DFT results

Be2VBO6 [C2] was studied in DFT-r2SCAN, where its magnetic moment equals 0.0 μB per atom.
Within DFT-r2SCAN, NaInSn2Sb4 [I-4] is found to have a magnetic moment of 0.0 μB per atom.
Within DFT-r2SCAN, tetragonal V5TiSi2 [P-4m2] (remark: the magnetic order is undecided) is found to have a magnetic moment of 0.3 μB per atom.
Within DFT-r2SCAN, trigonal ZnMg2Li3As3 [P3m1] is found to have a magnetic moment of 0.0 μB per atom.
As measured, Co0.75Mn0.25 (alloy, Fm-3m) has a saturation moment per atom of 0.5 μB (magnetisation). tetragonal Co3Mn [P4/mmm] was studied in DFT-r2SCAN, where its magnetic moment equals 2.3 μB per atom.
Within r²SCAN+rVV10, hexagonal Ba3AsN [P63/mmc] is found to have a magnetic moment of 0.0 μB per atom.
rhombohedral BiCl3 [R-3c] was studied in DFT-r2SCAN, where its magnetic moment equals 0.0 μB per atom.
rhombohedral Nb3Zr2C4O [R-3m] was studied in DFT-PBEsol, where its magnetic moment equals 0.0 μB per atom.